Computed values

Cu₂SnP₂ (I4̄2d, no. 122)
functional: PET-OMAD-S (machine-learned potential)
cell volume per atom: 17.9 Å3/atom

RuCo₂NiAl₂ (P3m1, no. 156), P = 7.5 GPa
functional: PBEsol
cell volume per atom: 11.3 Å3/atom

Zr₃CuAs (Cmcm, no. 63)
functional: HSE06
remark: doubtful: it relaxed to a cell whose proportions differ from the given one's by over 8%
cell volume per atom: 20.5 Å3/atom

CsRbAg₂Br₆ (P4/mmm, no. 123), P4/mmm atomic arrangement with 67% mixed pairs
functional: PBEsol
cell volume per atom: 30.1 Å3/atom

Sc₂AuAl₄Ge₂ (I4/mmm, no. 139)
functional: r²SCAN
cell volume per atom: 18.2 Å3/atom

CrIr₃ (Pm3̄m, no. 221)
functional: PBEsol
cell volume per atom: 13.5 Å3/atom

CsNaOsO4 (I-4)
functional: HSE06
cell volume per atom: 24.0 Å3/atom

BiSb₅Se₆Te₃ (P3m1, no. 156)
functional: r2SCAN+D3(BJ)
cell volume per atom: 29.1 Å3/atom

AgCu2GaS4 (Pmn21), -1% uniaxial strain along [001]
functional: PET-OMAD-S (machine-learned potential)
cell volume per atom: 18.7 Å3/atom

Ca2Zn4AlGa3 (C222)
functional: SG4
cell volume per atom: 18.5 Å3/atom

Cs₂CoF₅ (P4/mmm, no. 123)
functional: r²SCAN
cell volume per atom: 21.4 Å3/atom

MnIr₃Pd (Imm2, no. 44)
functional: MACE-MPA-0 (machine-learned potential)
remark: not the ground state
cell volume per atom: 14.2 Å3/atom

AuAlSe₂ (I4̄2d, no. 122)
functional: AM05
cell volume per atom: 24.4 Å3/atom

W₃Se₂Te₄ (P3m1, no. 156), +0.8% uniaxial deformation along [11̄00]
functional: rev-vdW-DF2
cell volume per atom: 24.6 Å3/atom

AgNCO (Cm)
functional: PBEsol+D3(BJ)
cell volume per atom: 12.8 Å3/atom

Sc₂CoRh₃Sn₂ (Fmmm, no. 69), -1.5% uniaxial deformation along [100]
functional: PET-OMat-S (machine-learned potential)
cell volume per atom: 16.4 Å3/atom

infinite-layer LaNiO₂
functional: MACE-MPA-0 (machine-learned potential)
cell volume per atom: 13.3 Å3/atom

Rh3Co4Ti (Pmm2)
functional: PBEsol
cell volume per atom: 12.1 Å3/atom

LiLuNiPb (F4̄3m, no. 216), (001) in-plane biaxial strain of +1%
functional: PBEsol
cell volume per atom: 17.1 Å3/atom

V₂PdCu (P4/mmm, no. 123)
functional: PBEsol
cell volume per atom: 12.9 Å3/atom

pyrochlore Sc₂Ge₂O₇
functional: MACE-MPA-0 (machine-learned potential)
cell volume per atom: 10.5 Å3/atom

WMoRuCo₅ (C2, no. 5)
functional: r²SCAN
cell volume per atom: 11.7 Å3/atom

Pt₂NiAl₄ (R3̄m, no. 166)
functional: LAK
cell volume per atom: 15.0 Å3/atom

Mn₂B (I4/mcm, no. 140), +3% uniaxial deformation along [100]
functional: PET-OMAD-S (machine-learned potential)
cell volume per atom: 8.6 Å3/atom
experiment: unstrained Mn2B (I4/mcm): volume 9.29 Å³/atom (diffraction)

C7H8N4Te (P21), -2% biaxial strain in the (010) plane
functional: r2SCAN+D3(BJ)
cell volume per atom: 10.8 Å3/atom

CuBeSe2 (I-42d), -0.5% uniaxial strain along [110]
functional: r²SCAN
cell volume per atom: 18.7 Å3/atom

Ba₃Mg₃In₂Ga (P6̄2m, no. 189)
functional: r2SCAN+SOC
cell volume per atom: 32.7 Å3/atom

ordered PbS₀.₂₅Te₀.₇₅ (P4/mmm, no. 123)
functional: GFN1-xTB (tight binding)
cell volume per atom: 28.6 Å3/atom

Cd3ZnS2Te2 (Pm)
functional: HSE06
cell volume per atom: 28.7 Å3/atom

Mg₅HgO₆ (C2/m, no. 12)
functional: MACE-MPA-0 (machine-learned potential)
cell volume per atom: 10.5 Å3/atom

Ti₅W₄ (I4/mmm, no. 139)
functional: r²SCAN
cell volume per atom: 16.4 Å3/atom

Sc3RuIr2Al3 (P-62m)
functional: LDA
cell volume per atom: 15.9 Å3/atom